Within derived from a Pourbaix diagram (r2SCAN, with tabulated energies of ions and oxides), PbMo6Se6S2 (space group P1) is found to have a maximum Pourbaix decomposition energy per Mo atom at pH 0 from −0.2 to 0.2 V of 0.64 eV.